Computed values

Measurements on Mo2S3Se (alloy, P63/mmc) find an optical gap of 1.79 eV (1 layer, photoluminescence). With HSE06, we obtain for the point defect Cl<sub>Se</sub> in Mo<sub>2</sub>S<sub>3</sub>Se [Pmm2, No. 25] (site fraction 1/4) a calculated largest spacing between adjacent energy levels near the Fermi level of 0.519 eV, a calculated electronic gap between occupied and empty levels of 0.000 eV, a M<sub>tot</sub> per cell of 1 Bohr magnetons and a maximum atom-resolved spin moment of 0.312 Bohr magnetons. Experimentally, the (110) surface of AlSb (F-43m) has an ionisation energy of 5.22 eV (single crystal, (110) face, 2e+17 carriers per cm³, 300 K, p-type, photoemission threshold). Calculations on a (110)-oriented cubic AlSb surface (19.8 Å thick layer) with rSCAN yield an ionization energy of 5.1 eV. Experiment gives GaSb (F-43m) a shear modulus of 34.2 GPa (isotropic average of measured elastic constants), a Young's modulus of 85 GPa (polycrystal, 298 K), a C11 of 89.7 GPa (single crystal, 298 K, adiabatic), a C12 of 40.4 GPa (ZnS type, single crystal, adiabatic), a C44 of 43 GPa and a Poisson's ratio of 0.31 (zincblende). Calculations on cubic GaSb with r2SCAN yield a G<sub>H</sub> of 29.91 GPa, a modulus of elasticity (Hill average) of 74.84 GPa, a C<sub>11</sub> of 76.48 GPa, a C<sub>12</sub> of 36.95 GPa, a C<sub>44</sub> of 39.49 GPa and a ν<sub>VRH</sub> of 0.251. Calculations on ZnGePAs [R3m, No. 160] with PBEsol yield an atomic volume of 21 Å³/atom. With PBEsol, we obtain for a (100)-oriented SrHBr surface [P4/nmm, No. 129] (6.3 Å thick layer) a calculated E<sub>g</sub>^dir of 3.611 eV. With PBE, we obtain for ZrRuNiSi<sub>2</sub> [I-4m2, No. 119] an electronic density of states near the Fermi level (within about 0.4 eV) of 0.505 states/eV per atom. Calculations on Te substituting for As in zinc-blende GaAs [F-43m] (1 in 16) with PBE yield a substitution energy of 0.8 eV. With optB86b-vdW, we obtain for a neutral Mo vacancy in WMoO2S2 [P-6m2] (24-atom cell) (remark: doubtful: the average over energy may be far from the value at the Fermi level itself, and can even change the other way) an electronic density of states near the Fermi level (within about 0.4 eV) of 0.141 states/eV per atom.